Compound; Space group; System; lab value; Theory; Remark; Result
aluminate sodalite Sr4Al6O12S; -; -; -; SCAN+rVV10; -; calculated minimum direct band gap 3.669 eV
Tl2Rb2TeSe; C2/c, no. 15; in the Cs2Rb2TeSe lattice; -; DFT-HSE06; -; calculated minimum direct band gap 1.657 eV
BaSrBi2O6; Cm, no. 8; -; -; DFT-HSE06; -; "calculated minimum direct band gap 1.785 eV; optical transition energy (median) 4.905 eV"
HgGa2O2Se2; P1, no. 1; -; -; DFT-HSE06; -; "calculated minimum direct band gap 1.737 eV; directional harmonic mean hole mass ⟨1/mh*⟩⁻¹ 1.142 m0"
Ba5Sb2OSe; P4/mmm, no. 123; -; -; DFT (LDA); -; calculated minimum direct band gap 0.473 eV
Ga2Al2NAs3; P-4m2, no. 115; +2.25% (001) biaxial strain; -; vdW-DF; -; calculated minimum direct band gap 0.759 eV
LaY2Al3O9; Cm, no. 8; -; -; DFT-r2SCAN; -; calculated minimum direct band gap 2.672 eV
W2CrSe4Te2; P3m1, no. 156; +1.5% (0001) biaxial strain; -; DFT-HSE06; -; calculated minimum direct band gap 1.084 eV
SrMgSi; Pnma, no. 62; -; -; revM11; doubtful; calculated minimum direct band gap 4.297 eV
CsMg3ZnPAs2; Pmm2; -; -; DFT-r2SCAN; -; calculated minimum direct band gap 1.459 eV
LaLuSc2Se6; P3m1, no. 156; -4.5% strain applied along the [1-100] axis; -; DFT-PBEsol; -; calculated minimum direct band gap 1.115 eV
dialuminium titanium pentaoxide; Pnnm, no. 58; -; -; DD-PBE0; -; calculated minimum direct band gap 6.664 eV
InGeS3; C2/m, no. 12; at 0.5 gigapascals; -; GW (G0W0@HSE06); -; calculated minimum direct band gap 2.410 eV
Al5InP2As4; P3m1; -1% uniaxial strain along [1-100]; -; DFT-HSE06; -; "calculated minimum direct band gap 1.998 eV; directional harmonic mean hole mass ⟨1/mh*⟩⁻¹ 0.317 m0; elastic strain energy 0.825 meV/atom; uniaxial stress (+ tensile, − compressive) -1.156 GPa"
C14H10Br2; P21/c; -; -; DD-RSH-CAM; -; calculated minimum direct band gap 6.220 eV
BaAl2Ga2O7; P63/m, no. 176; at 4.5 gigapascals; -; AM05; -; calculated minimum direct band gap 4.344 eV
Al2STe2; Imm2; -; -; HSEsol; -; "calculated minimum direct band gap 3.344 eV; directional harmonic mean hole mass ⟨1/mh*⟩⁻¹ 0.553 m0"
C6H22Br4N2Sn; P-1; -; -; HSE06+D3(BJ); -; calculated minimum direct band gap 5.168 eV
YTiNO2; I212121, no. 24; -; -; DFT-HSE06; -; "calculated minimum direct band gap 2.797 eV; directional harmonic mean hole mass ⟨1/mh*⟩⁻¹ 0.850 m0"
carbon bisulfide; Cmce, no. 64; -; -; DFT-r2SCAN; -; calculated minimum direct band gap 3.583 eV
Tl2VSCl5; I4mm, no. 107; +3% biaxial strain in (001), no Poisson relaxation; -; DFT-PBEsol; -; calculated minimum direct band gap 0.675 eV
Sr2ZnPAs; Cmc21; at 4 GPa; -; DFT-HSE06; -; "calculated minimum direct band gap 1.442 eV; optical transition energy (median) 4.427 eV"
Al7Sb5As2; R3m, no. 160; -; -; r2SCAN0; -; calculated minimum direct band gap 2.041 eV
Cd3ZnSeTe3; P3m1; -; -; GW (G0W0@HSE06); -; calculated minimum direct band gap 1.672 eV
K4Pt2Te3Se; Cm, no. 8; +1.6% (100) biaxial strain; -; r2SCANh; -; calculated minimum direct band gap 1.973 eV
Tl2TeS4; C2/m; -; -; MN12-SX; -; calculated minimum direct band gap 1.672 eV
ScAgV2O7; C2, no. 5; -0.8% strain applied along the [100] axis; -; DFT-HSE06; -; "calculated minimum direct band gap 3.670 eV; elastic strain energy 0.313 meV/atom; uniaxial stress (+ tensile, − compressive) -0.779 GPa"
elemental selenium; Cmme, no. 67; -; Se (P3221): smallest direct gap = 1.95 eV (at an unstated temperature); HSE06+D3; -; calculated minimum direct band gap 1.383 eV
Mg2TiO4; Imma; at 8 GPa; -; HSE12; -; calculated minimum direct band gap 5.738 eV
In4SiS4; Cc; -; -; GW (G0W0@PBEsol); -; calculated minimum direct band gap 0.928 eV
NaScS2; R-3m, no. 166; +3% strain along the [11-20] axis, no transverse cell relaxation; -; DFT-HSE06; -; calculated minimum direct band gap 3.516 eV
B4BiAsSb2; Amm2, no. 38; +0.8% (001) biaxial strain; -; DFT-HSE06; -; "calculated minimum direct band gap 1.022 eV; optical transition energy (median) 5.500 eV; elastic strain energy 1.579 meV/atom; mean in-plane stress (negative in compression) 1.827 GPa"